Computed values

[GLLB-SC] In2GaP2As (I-4m2): computed lowest direct band-gap energy E_dir = 1.027 eV
[OFR2] MnIn (Pm-3m) (remark: not the ground state): magnetic moment = 0.00 μB per atom
[PBEsol] NiCuAl (Cmcm): a-axis lattice constant = 3.134 Å, unit cell dimension b = 11.70 Å, cell length c = 3.805 Å, density ρ = 7.104 g/cc, mean nearest-neighbour (NN) spacing = 2.467 Å
[CHGNet 0.3.0 (machine-learned potential)] Mg2ScSn (P4/mmm), ε_biax = +1.2% in the (001) plane: V/N = 22.2 Å³/atom
[WC] Ir5Pt (Cmmm), ε_biax = +2% in the (001) plane: electronic DOS in a window of about ±0.2 eV centered on the Fermi energy = 1.057 states/eV per atom
[PET-OMAD-S+D3(BJ) (machine-learned potential)] Hf2SnS2Se4 (P3m1), ε_biax = -1.5% in the (0001) plane: frequency of the lowest Γ-point optical mode (negative values denote imaginary frequencies) = 25.36 cm^-1
[HISS] Ruddlesden-Popper Sr3Fe2O6 (remark: not the ground state): maximum atom-resolved spin moment = 4.069 Bohr magnetons
[PET-OMat-S (machine-learned potential)] Cs2P2SO5 (Imm2), ε_biax = +1% in the (001) plane: V/N = 25.9 Å³/atom
[HSE06] Zn3SnTe4 (I-42m): computed lowest direct band-gap energy E_dir = 1.629 eV
[TM] Mg3Zr2Ru (P4/mmm): electronic DOS in a window of about ±0.2 eV centered on the Fermi energy = 0.920 states/eV per atom
[r2SCAN] NbWMoMn (Imm2): a-axis lattice constant = 4.387 Å, unit cell dimension b = 4.393 Å, cell length c = 6.209 Å, density ρ = 11.87 g/cc, mean nearest-neighbour (NN) spacing = 2.687 Å, average distance from Mn to its 8 nearest neighbors = 2.688 Å
[r2SCAN] Ca2Pd2Cu (Immm): electronic DOS in a window of about ±0.2 eV centered on the Fermi energy = 0.317 states/eV per atom, Drude plasma energy ħω_p averaged over directions = 4.730 eV, direction-averaged resistivity scaling figure of merit (ρ0λ) = 16.86 10⁻¹⁶ Ω m²
[PET-MAD-S 1.6 (machine-learned potential)] LiVOsGe (F-43m): E_f = -0.27 eV/atom
[PBEsol] Ta3Ru (P4/mmm): V/N = 16.5 Å³/atom
[r2SCAN] Rb2I2BrCl (Cm), shear strain of +1.12% between the [001] and [010] directions: E(ε) − E(0) = 0.156 meV/atom, shear component of the stress tensor = 0.102 GPa
[r2SCAN] Ti5MoCN5 (P3m1): electronic DOS in a window of about ±0.4 eV centered on the Fermi energy = 0.417 states/eV per atom
[PET-OMat-S (machine-learned potential)] Pt7Zn (Fm-3m): E_f = -0.19 eV/atom
[TPSSh] Ca2CN2Cl2 (C2/m): computed E_gap = 5.67 eV
[PBEsol] Ta3NbV2C6 (P3m1): frequency of the lowest Γ-point optical mode (negative values denote imaginary frequencies) = 78.40 cm^-1
[SCAN0] MgZn2SeTe2 (P3m1), uniaxially strained by +1.2% along [0001]: computed E_gap = 2.30 eV
[rVV10] HfTaSnSe6 (P3m1) (remark: without LO-TO splitting): maximum zone-center phonon frequency (no LO-TO splitting) = 250 cm^-1
[r2SCAN] Rh5Pt (P4/mmm): V/N = 14.0 Å³/atom
[vdW-DF-C09] MgV4AlC2 (P-6m2): E_f = -0.44 eV/atom
[r2SCAN+SOC] Pt5Au (P4/mmm), ε_biax = -1.2% in the (001) plane: V/N = 15.5 Å³/atom
[PET-MAD-S 1.6+D3(BJ) (machine-learned potential)] beta-vanadia (P2_1/m): V/N = 11.2 Å³/atom [expt.: V2O5 (Pmmn): volume = 12.65 Å³/atom (diffraction)]
[r2SCAN] niobium monoarsenide (R3m): density ρ = 7.811 g/cc, mean nearest-neighbour (NN) spacing = 2.624 Å, a-axis lattice constant = 3.477 Å, cell length c = 20.45 Å, Nb-site bond length averaged over the 6 nearest neighbours = 2.633 Å [expt.: NbAs (tetragonal, I41md): density = 7.93 g/cm³]
[HISS] ScZnRhO4 (Imma), ε_biax = -0.75% in the (100) plane: computed lowest direct band-gap energy E_dir = 3.780 eV
[HSE06] La2ZrScGe2 (Immm): electronic DOS in a window of about ±0.2 eV centered on the Fermi energy = 0.969 states/eV per atom
[G0W0+BSE] Hf2ZrGeO8 (C222): electron–hole binding energy of the lowest direct excitonic state = 0.791 eV, lowest optically allowed excitonic transition energy = 5.127 eV, refractive index n at 589 nm with electron-hole interaction = 2.063
[CAM-B3LYP] HgTiO3 (R-3): largest normal-mode wavenumber at the simulation cell's Brillouin-zone center = 702.7 cm^-1
[PBEsol] HfTiN2S (I4mm), +1% (001) biaxial strain, out-of-plane dimension fixed (remark: without LO-TO splitting): maximum zone-center phonon frequency (no LO-TO splitting) = 653 cm^-1
[PBEsol] RuPt2AgAl2 (P-4m2): electron-phonon resistivity at 300 K = 30.3 μΩ-cm